According to MACE-MPA-0 (machine-learned potential), a neutral arsenic-on-indium antisite (As_In) in AsIn2La5 in I4/mcm, #140 (vs. pure elements, 32 atoms/cell) has a defect formation enthalpy ΔHf of -1.5 eV.
According to PET-OMat-S (machine-learned potential), a neutral calcium-on-strontium antisite (Ca_Sr) (site 1 of 2) in BaCaSe4Sr2 in P2/m, #10 (vs. pure elements, 32 atoms/cell) has a defect formation enthalpy ΔHf of 0.3 eV.
According to optB88-vdW, Sn substituting for Ga in Sc4RuCu2Ga in R-3m (1 in 4) has a density of electronic states g(E) within roughly 0.4 eV on either side of the Fermi level of 0.621 states/eV per atom.
At the HSE level, a (311)-oriented tellurium surface in Pm-3m, #221 (thickness t = 9.5 Å) (remark: doubtful: it includes the strain energy of another functional's geometry) shows a surface energy of 0.1 J/m^2.
According to r2SCAN+D3(BJ), the (100) surface of BeAg2SnS4 in I-4 (8.4 Å film) has a calculated band gap Eg of 1.7 eV.
At the HSEsol level, BLaPt3 in P4mm, #99 shows a density of electronic states g(E) within roughly 0.4 eV on either side of the Fermi level of 0.117 states/eV per atom, a G_VRH of 70.37 GPa, a Young's modulus E in the Hill approximation of 188.1 GPa, a single-crystal elastic constant C11 of 273.1 GPa, a single-crystal elastic constant C12 of 162.9 GPa and a single-crystal elastic constant C13 of 143.8 GPa.
According to SevenNet-l3i5 (machine-learned potential), a neutral tin-on-tellurium antisite (Sn_Te) (site 3 of 3) in ordered Sn0.8Ge0.2Te in C2/m, #12 (vs. pure elements, 30 atoms/cell) has a defect formation enthalpy ΔHf of 0.8 eV.
According to HISS, a (10-10)-oriented CuPt3Y2 surface in P63/mmc, #194 (thickness t = 4.7 Å) (remark: doubtful: it includes the strain energy of another functional's geometry) has a surface energy of 1.6 J/m^2.
At the GGA-PBEsol level, a (110)-oriented Ni4Rh surface in I4/m, #87 (thickness t = 7.9 Å) shows a surface energy of 2.7 J/m^2.
According to optB88-vdW, a sheet of W2S3Se in Cm (2 layers) (remark: doubtful) has an average electron effective mass of 0.43 m_0.
According to r²SCAN, a neutral hydrogen vacancy (V_H) (next to 1 S) in Cs2H2SSe in P1, #1 (supercell of 36 atoms) (remark: doubtful: differences from other cells or methods may come from unequal k-meshes, smearings or other settings) has a largest on-site spin moment of 0.844 Bohr magnetons.
At the HSE level, MnCoGe in P-62m shows a calculated band gap Eg of 0.0 eV.
At the DFT-LDA level, substitutional arsenic on the selenium site (As_Se) (site 2 of 2) in CdCu2SSe3Sn in Cm, #8 (1 in every 12 substituted) (remark: doubtful: it includes the strain energy of another functional's geometry) shows a substitution energy E_sub of 1.0 eV.
According to GGA-PBEsol, a (010) film of MnFe3Co (about 8 Å thick (on the ordered crystal's own axes), with Pd for the outermost Mn) has a density of electronic states g(E) within roughly 0.2 eV on either side of the Fermi level of 1.202 states/eV per atom, a spin polarization P close to the Fermi level of 4.42 % and a largest on-site spin moment of 2.712 Bohr magnetons.
At the GGA-PBEsol level, a (110)-oriented Co2Mo2W surface in I4mm, #107 (thickness t = 4.4 Å) shows an average nearest-neighbor distance of 2.388 angstrom, a z_max − z_min of the slab's atomic positions of 2.107 angstrom and a smallest interatomic separation of 2.336 angstrom.
Experimentally, RuB (P-6m2) has a = 2.851, c = 2.855 Å (experimental value quoted from the source's ref. 10). According to r²SCAN, RuB in P-6m2 has an a of 2.857 angstrom and a cell parameter along the c axis of 2.845 angstrom.